First-principles data

PET-MAD-S 1.6 (machine-learned potential) gives ordered InTe0.5S0.5 (Fmmm) an atomic volume of 30 Å³/atom.
DFT-r2SCAN predicts that YF3 (Pm-3m) has a Hill-averaged shear modulus GH of 30.07 GPa, a Hill-averaged Young's modulus of 79.86 GPa, a second-order elastic constant C11 of 208.7 GPa, a second-order elastic constant C12 of 11.67 GPa and a second-order elastic constant C44 of 9.57 GPa.
DFT-PBE gives ordered TiGa0.5Al0.5 (Cmmm) (+0.75% biaxial strain parallel to (100)) an electronic DOS in a window of about ±0.2 eV centered on the Fermi energy of 0.828 states/eV per atom, a Fermi-surface average of vF of 3.271 10⁵ m/s, a strain energy of 1.193 meV/atom and an average in-plane stress (σxx + σyy)/2 (tensile > 0) of 1.609 GPa.
DFT-r2SCAN gives Pt3SSe3Te2 (P3m1) (remark: doubtful) an electronic DOS in a window of about ±0.2 eV centered on the Fermi energy of 0.259 states/eV per atom.
MACE-MPA-0 (machine-learned potential) gives Zr2HfSiO8 (P-4m2) (remark: without LO-TO splitting) an ω_max(Γ) of 704 cm-1.
DFT-r2SCAN predicts that L1₁-ordered PtCu has an electronic DOS in a window of about ±0.2 eV centered on the Fermi energy of 0.359 states/eV per atom and a Fermi-surface average of vF of 8.444 10⁵ m/s.
MACE-MPA-0 (machine-learned potential) predicts that ZnCd2S2Se (P3m1) has an atomic volume of 25 Å³/atom.
DFT-PBEsol predicts that tetragonal ZrO2 (+1% biaxial strain parallel to (110)) has an atomic volume of 11 Å³/atom. Experiment gives unstrained ZrO2 (P42/nmc) a volume of 11.16 Å³/atom (diffraction).